According to rev-vdW-DF2, ordered Sn$_{1.5}$Si$_{0.5}$S$_3$ (R3) has an E$_f$ of -0.47 eV atom⁻¹. According to r2SCAN+SOC, a neutral La vacancy in La2ScPd4Si3 (P-4m2) (30-atom cell) has a mean density of states in a window of roughly ±0.4 eV centred on E$_F$ of 0.571 states/eV per atom. At the r2SCAN meta-GGA level, the neutral point defect Cu$_{i}$ in cesium copper zinc selenide (CsCuZnSe$_2$) (Cmme) (cell size N$_{atoms}$ = 30) shows a largest displacement of a host atom of 1.234 Å. According to r2SCAN+SOC, the (110) surface of MgSc2Hf (P4/mmm) (11.3 Å film) (remark: doubtful: it includes the strain energy of another functional's geometry) has a surface energy of 1.33 J m-2. At the DFT (PBEsol) level, cobalt iron silicide (Co$_2$FeSi) (Fm-3m) shows a mean density of states in a window of roughly ±0.4 eV centred on E$_F$ of 1.119 states/eV per atom, a spin polarisation in the vicinity of the Fermi level of -66.83 % and a largest on-site spin moment of 2.723 Bohr magnetons. When it is measured, the ordered moment is 2.6 μB (L2_1 full Heusler, for Fe, 300 K, XMCD at L2). At the DFT (PBEsol) level, a neutral Rb vacancy in RbLaS2 (R-3m) (28-atom cell, from the pure elements) shows a defect formation energy of 3.65 eV. According to r2SCAN meta-GGA, the neutral point defect Cu$_{i}$ in Ga$_6$N$_5$Sb (Pm) (cell size N$_{atoms}$ = 24) has a mean density of states in a window of roughly ±0.4 eV centred on E$_F$ of 0.080 states/eV per atom. According to HSE06 hybrid DFT, the point defect Cu$_{Cd}$ (next to 1 S and 3 Te) in CdZn$_3$S$_3$Te (P3m1) (1 out of 6) has a computed max. energy gap near E$_F$ of 0.257 eV and a computed energy gap between occupied and unoccupied states of 0.000 eV. According to DFT (PBEsol), SrPb$_4$Se$_4$S (Immm) has a mixing energy relative to SrPb$_4$Se$_5$ and SrPb$_4$S$_5$ in the Immm structure of 1.323 meV per atom. At the r2SCAN+SOC level, the (001) surface of LiLaGe2 (Pnma) (16.2 Å film) shows a vacuum work function of 3.42 eV. According to r2SCAN+D3(BJ), a neutral Hf vacancy in HfSeH2 (R3m) (32-atom cell, from the pure elements) (remark: doubtful: it includes the strain energy of another functional's geometry) has a defect formation energy of 6.76 eV. According to SOGGA, the (001) surface of YCoGe2 (Cmcm) (4.1 Å film) has a vacuum work function of 4.08 eV.